Calculated properties

Calculations on Nb on the W site in tetragonal ordered W0.5Mo0.5O3 [#99] (1 in every 4 substituted) with vdW-DF-C09 (remark: doubtful: it includes the strain energy of another functional's geometry) yield a ΔE_sub of -0.08 eV.
Calculations on Lu substituting for Ba in BaCaF4 [R-3m] (1 in 4) with PBEsol+D3(BJ) (remark: doubtful) yield a total spin magnetic moment of the cell of 0.112 μB and a maximum atom-resolved spin moment of 0.025 μB.
Calculations on rhombohedral ordered Cd0.5Zn0.5Se [#160] with MACE-MPA-0 (machine-learned potential) yield a mean atomic volume of 26.8 Å³ per atom.
With DFT-PBE, we obtain for monoclinic Mg5 O6 Zn1 [#12] a mean atomic volume of 9.7 Å³ per atom.
Calculations on tetragonal ordered K2Se0.5S0.5 [#123] with DFT-PBE yield a Hill shear modulus of 9.00 GPa, a Young's modulus (Voigt–Reuss–Hill average) of 22.97 GPa, a formation energy referenced to the Fm-3m phases of K2Se and K2S of 3.116 meV per atom, a Poisson's ratio (Hill) of 0.276, an isotropic aggregate V_P of 3.798 km s⁻¹ and an isotropic aggregate V_S of 2.114 km s⁻¹.
With DFT-PBE, we obtain for orthorhombic Cr1 O4 Ta1 [#65] an incompressibility of 215 GPa. As measured, Cr1 O4 Ta1 (alloy, P42/mnm) has a bulk modulus of 181 GPa.
With DFT (LDA), we obtain for In4Ga2P3As3 [Cm] a calculated energy gap between occupied and unoccupied states of 0.016 eV.
With MACE-MPA-0 (machine-learned potential), we obtain for ZnSiO3 [C2/m] a mean atomic volume of 9.9 Å³ per atom. As measured, ZnSiO3 (C2/c) has a volume of 11.05 Å³/atom (diffraction).
Calculations on N on the O site (6-fold site) in tetragonal O6 Sr2 Ti1 Zr1 [#87] (N doping level: 4.17%) with DFT-PBEsol yield a total spin magnetic moment of the cell of 1 μB and a maximum atom-resolved spin moment of 0.450 μB.
With DFT-PBEsol, we obtain for a neutral Si vacancy defect (site 3 of 5) in tetragonal C1 Si14 Sn1 [#111] (simulation box of 32 atoms) a mean radial displacement of the defect's first coordination shell (positive outward) of -0.352 Å and a largest host-atom relaxation distance of 0.628 Å.
With r2SCAN+rVV10, we obtain for a neutral Ba-on-Hf antisite defect in rhombohedral Ba1 Bi1 Hf1 Sb1 [#160] (simulation box of 28 atoms) a DOS within ~0.4 eV of E_F of 0.274 states/eV per atom.
Calculations on the (110) surface of rock-salt CaSe [Fm-3m] (10.5 Å film) with DFT-PBEsol yield an IP of 4.27 eV.
With DFT-PBE, we obtain for the (101) surface of L10 NiFe [P4/mmm] (4.1 Å film) an avg. NN distance r_NN of 2.419 Å, a film thickness t from the outermost nuclear positions of 2.169 Å and a smallest interatomic separation of 2.419 Å.
With DFT-PBE, we obtain for rhombohedral Al1 In1 S3 [#148] an electron effective mass of 0.13 m_0.
Calculations on an isolated sheet of ordered TiSe0.5S1.5 with DFT-HSE06 yield an IP of 6.86 eV.
Calculations on the (001) surface plane of tetragonal Br2 Na4 O1 [#139] (21.8 Å thick) with DFT-PBE yield an IP of 4.00 eV.
With DFT-PBE, we obtain for rhombohedral Li2 Zn1 [#160] a formation energy per atom of -0.06 eV/atom.
With DFT-PBE, we obtain for the (100) surface plane of alpha-PbO2-type GeO2 (8.8 Å thick) an E_surf of 1.33 J/m^2.
With DFT-r2SCAN, we obtain for a neutral Al-on-Ru antisite defect in tetragonal Ag1 Al2 Ni1 Ru1 [#107] (simulation box of 25 atoms) a DOS within ~0.4 eV of E_F of 0.381 states/eV per atom.
Calculations on tetragonal Cu1 La1 O1 Se1 [#129] with DFT-PBEsol yield a mean atomic volume of 17.4 Å³ per atom. In experiments on Cu1 La1 O1 Se1 (P4/nmm), the volume is 18.19 Å³/atom (diffraction).
With r2SCAN+rVV10, we obtain for the (010) surface plane of orthorhombic Ge1 Si1 W1 [#63] (12.1 Å thick) a work function φ of 4.45 eV.
With rev-vdW-DF2, we obtain for the (11-20) surface plane of rhombohedral C2 Hf1 Nb1 [#166] (9.7 Å thick) a work function φ of 3.94 eV.
Calculations on the (110) surface plane of monoclinic As1 S2 Sb2 [#12] (14.7 Å thick) with revPBE+D3(BJ) (remark: doubtful: it includes the strain energy of another functional's geometry) yield an E_surf of 0.97 J/m^2.
Calculations on cubic AlSb with PBE0 yield a calculated band gap E_g of 2.50 eV. Experimentally, it has a band gap of 1.6 eV (zincblende, 0 K).
Calculations on the (001) surface plane of orthorhombic perovskite NaTaO3 [#62] (8.2 Å thick) with DFT-HSE06 yield an IP of 7.30 eV.
With vdW-DF, we obtain for the (010) surface plane of orthorhombic Ni1 Pd1 Si2 [#31] (5.4 Å thick) a work function φ of 4.87 eV.
Calculations on tetragonal As2 Br3 Ca6 I3 [#115] with DFT-PBEsol yield a D_calc of 3.877 g/cc, an avg. NN distance r_NN of 2.951 Å, a length of lattice vector a of 6.012 Å, a lattice constant c of 11.98 Å and an average nearest-neighbor distance around I (CN = 4) of 3.039 Å.
With PET-OMat-S (machine-learned potential), we obtain for the (001) surface plane of monoclinic Co2 Fe2 Ni1 [#12] (10.9 Å thick) an E_surf of 2.63 J/m^2.
Calculations on the (0001) surface plane of hexagonal K3 P1 [#194] (10.1 Å thick) with DFT-PBE yield an IP of 2.10 eV.
Calculations on rhombohedral Co1 Cs2 F6 Li1 [#166] with DFT-r2SCAN yield a formation energy per atom of -2.76 eV/atom.
Calculations on a neutral In vacancy in ScCu2InO4 [P-3m1] (under -1% of biaxial strain in the (0001) plane, 32-atom cell) with DFT (LDA) (remark: doubtful) yield a total spin magnetic moment of the cell of 0.000 μB and a maximum atom-resolved spin moment of 0.000 μB.
Calculations on Cs2SnI6 double perovskite with DFT-PBEsol yield a mean atomic volume of 42.9 Å³ per atom. Experimentally, it has a volume of 43.67 Å³/atom (293 K, diffraction).